When La₃Se₂SF₃ [No. 155] (same cell size and shape as Y₃Se₂SF₃) is calculated with DFT (r2SCAN), the softest optical mode frequency at q = 0 (negative if unstable) is 100.6 cm-1, the ε∞ (isotropic average) is 5.988 and the mean long-wavelength refractive index is 2.447.
When stannite SnCdCu₂Te₄ (uniaxial [001] strain of +1.6%) is calculated with DFT (PBEsol) (remark: without LO-TO splitting), the highest Γ-point phonon frequency is 183 cm-1. Experiment gives unstrained SnCdCu2Te4 (I-42m) a highest zone-centre phonon of 196 cm⁻¹ (powder, Raman).
We ran DFT (r2SCAN) on CuRu₄Ta₃ [No. 47] and found that its near-Fermi-level density of states (DOS, window half-width ≈ 0.2 eV) is 0.289 states/eV per atom.
When Mn₇Pd [No. 225] ((001) biaxial strain, ε = -1%) is calculated with PBEsol+SOC (remark: doubtful), the near-Fermi-level density of states (DOS, window half-width ≈ 0.2 eV) is 1.509 states/eV per atom.
We ran DFT (PBEsol) on CdSr₂Sb₂ [No. 36] and found that its atomic volume is 32.6 Å³/atom.
We ran hybrid DFT (HSE06) on Ti2MoAlN2 [Imm2] (at 12 GPa) and found that its near-Fermi-level density of states (DOS, window half-width ≈ 0.2 eV) is 0.408 states/eV per atom.
When Cd₂Mg₂CsAs₃ [No. 47] (same cell size and shape as CsMg₂Zn₂As₃) is calculated with hybrid DFT (HSE06), the calculated energy gap is 1.13 eV.
We ran DFT (LDA) on hexagonal Pd2Ge [P-62m] (+1.8% shear strain between [0001] and [11-20]) and found that its near-Fermi-level density of states (DOS, window half-width ≈ 0.2 eV) is 0.251 states/eV per atom.
When CaHOF [No. 31] is calculated with rMS-RPBEl, the atomic volume is 13.1 Å³/atom.
We ran SCAN on PtCoGe [No. 216] (same cell size and shape as RhPtGe) (remark: doubtful) and found that its total magnetic moment per atom is 0.40 μB per atom.
When rock-salt PbSe [Fm-3m] (+1.2% biaxial strain in the (110) plane) is calculated with DFT (r2SCAN), the energy difference ΔE with respect to the unstrained lattice is 2.498 meV atom⁻¹ and the average of the two in-plane principal stresses (tension taken as positive) is 1.113 GPa.
When Ag₂CaBaAsP [No. 12] is calculated with TASK, the calculated energy gap is 0.76 eV.
When AlPS2Se2 [C2] is calculated with DFT (PBEsol), the static dielectric constant κ is 8.9.
When 15R-zinc sulfide ((0001) biaxial strain, ε = +1.5%) is calculated with DFT (LDA), the energy difference ΔE with respect to the unstrained lattice is 4.401 meV atom⁻¹ and the average of the two in-plane principal stresses (tension taken as positive) is 2.453 GPa.
We ran DFT (LDA) on ZrAuCu4 [F-43m] and found that its near-Fermi-level density of states (DOS, window half-width ≈ 0.2 eV) is 0.553 states/eV per atom.
We ran hybrid DFT (HSE06) on NbCaBa₂O₆ [No. 12] (uniaxial [100] strain of -3%) and found that its calculated energy gap is 0.00 eV.
When 15R-SiC [R3m] (-0.8% uniaxial strain along [11-20]) is calculated with r2SCAN+rVV10, the calculated energy gap is 2.22 eV. Experiment gives unstrained SiC (15R, R3m) a band gap of 3.02 eV (0 K, indirect).
We ran r2SCAN+D3(BJ) on 1T-vanadium diselenide (uniaxial [0001] strain of -2%) and found that its total magnetic moment per atom is 0.36 μB per atom.
When YPd [Cmcm] (-2.4% uniaxial strain along [010]) is calculated with MACE-MPA-0 (machine-learned potential), the softest optical mode frequency at q = 0 (negative if unstable) is 90.27 cm-1.
When Zn₃Ag₃Au₃ZrHf₂ [No. 44] is calculated with r2SCAN+D3(BJ)-ATM (remark: doubtful: it includes the strain energy of another functional's geometry), the mixing enthalpy with respect to F4̄3m HfAuAgZn and F4̄3m ZrAuAgZn is -0.416 meV atom⁻¹.
When HfBa₂S₂Se₂ [No. 139] ((001) biaxial strain, ε = -1.2%) is calculated with DFT (PBEsol), the softest optical mode frequency at q = 0 (negative if unstable) is 42.05 cm-1.
We ran SevenNet-0 (machine-learned potential) on BiY₃O₂S₄ [No. 8] and found that its bulk modulus B is 85 GPa.
When beta-MoB [Cmcm] (+0.5% biaxial strain in the (010) plane) is calculated with DFT (PBEsol) (remark: without LO-TO splitting), the highest Γ-point phonon frequency is 686 cm-1.
When Hg₂I₄BrCl [No. 1] is calculated with HSE06+D3, the calculated energy gap is 2.89 eV.
We ran DSH on Mg₄SSe₃ [No. 221] (uniaxial [110] strain of +0.8%) and found that its calculated energy gap is 3.03 eV.
We ran r2SCAN+D3(BJ) on GaAlS₂ [No. 8] and found that its directionally averaged hole effective mass (harmonic mean) is 1.344 m_0.
We ran HISS on Pb₂BeMgAs₄ [No. 82] and found that its electron band mass is 0.07 m_0.
When NaCdPO4 [I-4] is calculated with DFT (PBEsol), the calculated energy gap is 3.16 eV.
We ran HSEsol+SOC on AgCu₃K₂Cs₂ [No. 25] and found that its atomic volume is 37.2 Å³/atom.
When Au₂SiS₃ [No. 36] is calculated with r2SCAN+D3(BJ), the softest optical mode frequency at q = 0 (negative if unstable) is 36.28 cm-1.
When CdZn₃RhSc [No. 160] is calculated with AM05, the E_form is -0.35 eV/atom.
We ran DFT (r2SCAN) on B₅NAs₄ [No. 44] and found that its atomic volume is 12.0 Å³/atom.